{"formula": "tetragonal Sc₃InN₄", "sg": "P4/mmm", "case": "+1% uniaxial strain along [001]", "xc": "PBEsol", "volume [Å³/atom]": 11.6}
{"formula": "tetragonal Cs₂CaI₄", "sg": "I4/mmm", "case": "-0.8% biaxial strain in the (001) plane", "xc": "PET-MAD-S 1.6 (machine-learned potential)", "volume [Å³/atom]": 51.1}
{"formula": "NiAs-type SnCu", "case": "-2.4% biaxial strain in the (10-10) plane", "xc": "r²SCAN", "lowest optical phonon at the zone centre (negative if imaginary) [cm⁻¹]": 114.3}
{"formula": "tetragonal Ta₃Nb₄", "sg": "I4/mmm", "case": "+1.5% biaxial strain in the (110) plane, other dimensions held", "xc": "HSEsol", "calculated band gap [eV]": 0.00}
{"formula": "Ag", "sg": "Fm-3m", "xc": "SG4", "calculated band gap [eV]": 0.00, "observed": "band gap 0 eV (a metal, no gap)"}
{"formula": "NiAs-type AlP", "sg": "P6₃/mmc", "xc": "HSE06", "calculated band gap [eV]": 0.00, "observed": "AlP (zincblende, F-43m): band gap 2.52 eV (300 K, indirect)"}
{"formula": "tetragonal RhAg₂Zn₄", "sg": "I4/mmm", "xc": "PBEsol", "elastic constant C33 [GPa]": 159.9, "elastic constant C44 [GPa]": 67.11, "Poisson's ratio (Hill average)": 0.317, "longitudinal speed of sound in a polycrystal [km/s]": 4.649, "transverse speed of sound in a polycrystal [km/s]": 2.407, "elastic Debye temperature [K]": 320.5}
{"formula": "orthorhombic V₂B₃", "sg": "Cmcm", "case": "+2% biaxial strain in the (001) plane", "xc": "SOGGA11", "density of states within about 0.2 eV of the Fermi level [states/eV per atom]": 0.485, "energy relative to the unstrained cell [meV/atom]": 11.51, "mean in-plane stress, positive in tension [GPa]": 10.45}
{"formula": "triclinic Bi₃AsO₄F₄", "sg": "P1", "xc": "rVV10", "remark": "without LO-TO splitting", "highest zone-center phonon frequency [cm-1]": 685}
{"formula": "Mo3Au2", "sg": "I4/mmm", "xc": "HSE12", "calculated band gap [eV]": 0.00}
{"formula": "LiScNiSi", "sg": "F-43m", "case": "+2.4% biaxial strain in the (001) plane", "xc": "r²SCAN", "remark": "without LO-TO splitting", "highest zone-center phonon frequency [cm-1]": 442}
{"formula": "MgCrH6", "sg": "R-3", "xc": "LDA", "density of states within about 0.2 eV of the Fermi level [states/eV per atom]": 0.131, "spin polarisation near the Fermi level [%]": -24.00, "largest spin moment on one atom [μB]": 2.038}
{"formula": "Al4PN3", "sg": "Pm-3m", "xc": "r²SCAN", "remark": "doubtful: the cell and its end members may not have kept one structure", "energy of mixing from AlN and AlP in the Fm-3m structure [meV/atom]": 586.6}
{"formula": "trigonal Ba₂H₃Br", "sg": "P3̄m1", "xc": "LDA", "remark": "without LO-TO splitting", "highest zone-center phonon frequency [cm-1]": 929}
{"formula": "rhombohedral HfZrTiN₂", "sg": "R3m", "xc": "LDA", "formation energy [eV/atom]": -1.79}
{"formula": "tetragonal Mg₃Sc₄Hf", "sg": "P4/mmm", "xc": "MS-B86bl", "density of states within about 0.2 eV of the Fermi level [states/eV per atom]": 0.999}